Calculated properties

Q: What does PBE+D3(BJ) give for gamma-InSe (R3m) (-3% uniaxial strain along [0001])?
A: The lattice constant a is 4.062 Å, the lattice constant c is 24.17 Å, the density is 5.591 g/cm³, the mean distance to the nearest neighbour is 2.661 Å, the shortest distance from Se to its first shell of neighbours is 2.661 Å and the longest distance from Se to its first shell of neighbours is 2.662 Å.
Measurements on unstrained InSe (rhombohedral, R3m) find a density of 5.59 g/cm³. Measurements on unstrained InSe (γ, R3m) find a = 4.001 Å (single crystal).

Task: estimate the DFT-PBEsol result for Ni<sub>2</sub>PtFe (Pmmm).
Answer: lattice constant a 2.600 Å, lattice constant b 3.517 Å, lattice constant c 5.219 Å, density 12.82 g/cm³, mean distance to the nearest neighbour 2.496 Å and shortest distance from Ni to its first shell of neighbours 2.445 Å

Task: estimate the DFT-PBEsol result for B20 RuGe (P213).
Answer: lattice constant a 4.829 Å, density 10.24 g/cm³, mean distance to the nearest neighbour 2.449 Å, shortest distance from Ge to its first shell of neighbours 2.449 Å and longest distance from Ge to its first shell of neighbours 3.002 Å
Experiment gives it a = 4.847 Å (X-ray diffraction).

Q: What does DFT-PBEsol give for double perovskite TaAlSr<sub>2</sub>O<sub>6</sub>?
A: The lattice constant a is 7.758 Å, the density is 6.817 g/cm³ and the mean distance to the nearest neighbour is 2.080 Å.
Experimentally, it has a = 7.795 Å (polycrystal).

Task: estimate the DFT-PBEsol result for FeNi (R-3m).
Answer: lattice constant a 2.472 Å, lattice constant c 12.21 Å, density 8.829 g/cm³, mean distance to the nearest neighbour 2.472 Å, shortest distance from Fe to its first shell of neighbours 2.472 Å and longest distance from Fe to its first shell of neighbours 2.485 Å
Experiment gives FeNi (tetrataenite, P4/mmm) a density of 8.28 g/cm³.

Q: What does DFT (r2SCAN) give for ZnSn<sub>2</sub>O<sub>3</sub> (C2/m) (+1% biaxial strain in the (001) plane)?
A: The lattice constant a is 9.598 Å, the lattice constant b is 5.439 Å, the lattice constant c is 8.219 Å, the density is 5.873 g/cm³, the mean distance to the nearest neighbour is 2.110 Å and the shortest distance from Sn to its first shell of neighbours is 2.164 Å.

Q: What does DFT-PBE give for ScYO<sub>3</sub> (C2/m) (at 12 GPa)?
A: The lattice constant a is 12.58 Å, the lattice constant b is 3.501 Å, the lattice constant c is 6.004 Å, the density is 5.162 g/cm³, the mean distance to the nearest neighbour is 2.103 Å and the mean distance from the Y site to its 7 nearest neighbours is 2.288 Å.
Measurements on ScYO3 (perovskite, Pnma) at ambient pressure find a density of 4.931 g/cm³ (from unit-cell volume).

Q: What does DFT-PBEsol give for TaBiO<sub>4</sub> (Cmmm) (started as Cmmm)?
A: The lattice constant a is 7.198 Å, the lattice constant b is 7.305 Å, the lattice constant c is 3.218 Å, the density is 8.910 g/cm³, the mean distance to the nearest neighbour is 2.041 Å and the shortest distance from Bi to another atom is 2.306 Å.
Experimentally, TaBiO4 (phase not stated) has a density of 9.149 g/cm³ (from XRD lattice parameters).

Q: What does DFT-PBE give for ordered Al<sub>0.5</sub>Ga<sub>0.5</sub>F<sub>3</sub> (R-3) (+0.75% biaxial strain in the (0001) plane)?
A: The lattice constant a is 5.105 Å, the lattice constant c is 12.91 Å, the density is 3.602 g/cm³, the mean distance to the nearest neighbour is 1.840 Å, the shortest distance from Al to its first shell of neighbours is 1.828 Å and the longest distance from Al to its first shell of neighbours is 1.828 Å.

Q: What does DFT-PBE give for TiNbO4 (I-4m2) (-0.8% biaxial strain in the (001) plane)?
A: The lattice constant a is 3.894 Å, the lattice constant c is 9.923 Å, the density is 4.520 g/cm³, the mean distance to the nearest neighbour is 1.996 Å, the shortest distance from Nb to its first shell of neighbours is 1.994 Å and the longest distance from Nb to its first shell of neighbours is 2.034 Å.

Q: What does DFT-PBEsol give for ordered W<sub>0.75</sub>Mo<sub>0.25</sub>O<sub>3</sub> (P4mm)?
A: The lattice constant a is 5.320 Å, the lattice constant c is 7.877 Å, the density is 6.251 g/cm³, the mean distance to the nearest neighbour is 1.826 Å, the shortest distance from W to its first shell of neighbours is 1.753 Å and the longest distance from W to its first shell of neighbours is 1.904 Å.

Task: estimate the DFT (r2SCAN) result for Ga5AlN4As2 (P3m1).
Answer: lattice constant a 3.432 Å, lattice constant c 17.25 Å, density 5.484 g/cm³ and mean distance to the nearest neighbour 2.019 Å

Task: estimate the DFT-PBEsol result for Sn<sub>2</sub>CaSb<sub>2</sub> (I4/mmm) (at 4 GPa).
Answer: lattice constant a 4.206 Å, lattice constant c 15.48 Å, density 6.319 g/cm³, mean distance to the nearest neighbour 2.981 Å and mean distance from the Sn site to its 8 nearest neighbours 3.103 Å

Q: What does DFT (r2SCAN) give for ordered Si<sub>0.5</sub>Ge<sub>0.25</sub>Sn<sub>0.25</sub> (P-4m2) (-1% uniaxial strain along [001])?
A: The lattice constant a is 4.093 Å, the lattice constant c is 5.743 Å, the density is 4.272 g/cm³, the mean distance to the nearest neighbour is 2.471 Å, the shortest distance from Sn to its first shell of neighbours is 2.563 Å and the longest distance from Sn to its first shell of neighbours is 2.563 Å.

Q: What does DFT-PBEsol give for HfTlAlBi2 (P-4m2)?
A: The lattice constant a is 4.150 Å, the lattice constant c is 8.964 Å, the density is 8.905 g/cm³, the mean distance to the nearest neighbour is 2.985 Å, the shortest distance from Bi to its first shell of neighbours is 2.944 Å and the longest distance from Bi to its first shell of neighbours is 3.168 Å.

Task: estimate the DFT-PBEsol result for alpha-quartz SiO<sub>2</sub> (-2% uniaxial strain along [0001]).
Answer: lattice constant a 4.972 Å, lattice constant c 5.344 Å, density 2.616 g/cm³, mean distance to the nearest neighbour 1.620 Å, shortest distance from Si to its first shell of neighbours 1.620 Å and longest distance from Si to its first shell of neighbours 1.624 Å
In the lab, unstrained SiO2 (α quartz, P3121) shows a = 4.9, c = 5.39 Å (298 K). In the lab, unstrained SiO2 (α-quartz, P3121) shows a density of 2.6 g/cm³ (single crystal).